DFT results

TaMo3 in P4/nmm by r²SCAN => mean atomic volume 16 Å³/atom
rhombohedral RhCo3O6 in No. 146, temperature: 300, grain: 20 by Boltzmann equation in r2SCAN => mean κ_lat at T = 300 K obtained by solving the phonon Boltzmann equation with r2SCAN force constants 59.62 W/(m·K), κ_lat along the lowest-conductivity axis (T = 300 K, BTE, r²SCAN) 58.17 W/(m·K), ratio of largest to smallest principal lattice thermal conductivity at 300 K from the phonon Boltzmann equation at the r²SCAN level 1.07, average frequency-normalised phonon linewidth at 300 K (Boltzmann transport, r2SCAN) 0.35 %, wave-like tunneling fraction of the lattice thermal conductivity at 300 K from the Boltzmann transport equation with r2SCAN 0.19 %, r²SCAN κ_l,avg at T = 300 K and grain size d = 20 nm 10.4 W/(m·K)
(111)-oriented cubic AgMg2Li surface in No. 225 by r²SCAN => E_vac − E_F 3.1 eV
tetragonal ordered Cd0.5Zn0.5Se in No. 122 by HSE => calculated band gap E_g 1.8 eV [measured: Cd0.5Zn0.5Se (alloy, F-43m): band gap 2.1 eV (experimental value quoted from Adachi's 2009 compilation)]
orthorhombic Cu2Ge3As2Te2 in No. 44 by r2SCAN+rVV10 => total magnetic moment per atom 0.0 μ_B/atom
hexagonal zinc(II) oxide (ZnO) in No. 186 by Boltzmann equation in the hybrid HSE06 => fractional contribution of the wave-like channel to κ_ph at T = 300 K (BTE, HSE06 force constants) 0.84 %, κ_L anisotropy (max/min) at 300 K from the HSE06 phonon BTE 1.02, lowest principal lattice thermal conductivity (LTC) at 300 K from an HSE06 phonon BTE calculation 42.00 W/(m·K), phonon ⟨Γ/ω⟩ at 300 K (HSE06, BTE) 0.86 %, directionally averaged HSE06 κ_L at 300 K 42.6 W/(m·K) [measured: ZnO (wurtzite, P63mc): thermal conductivity 0.54 W/(cm K), or 54 W/(m K) (approximate value)]
cubic InCoTaLi in No. 216 by r2SCAN+rVV10 => mean atomic volume 14 Å³/atom
trigonal silver chromium thiophosphate (AgCrP2S6) in No. 163 by r²SCAN => D_calc 3.21 g/cm^3, energy relative to competing phases 14 meV per atom, energy of cohesion 3.57 eV atom⁻¹
Pt6SbAsTe2 in R3m by r²SCAN => E_form -0.3 eV atom⁻¹
orthorhombic aluminium antimonate (AlSbO4) in No. 65, gap: G0W0, wavelength: 589, thickness: 500 by G₀W₀@r2SCAN => calculated target G0W0 bandgap for the scissors-shifted spectrum 4.70 eV, calculated QP gap at the G0W0 level 4.70 eV
hexagonal WTiP2 in No. 187 by r²SCAN => D_calc 8.24 g/cm^3, energy relative to competing phases 14 meV per atom, energy of cohesion 5.72 eV atom⁻¹, density of states at the Fermi level 0.15 per eV per atom
orthorhombic Sn3CrGaZn7ON11 in No. 31 by MS2 => D_calc 6.15 g/cm^3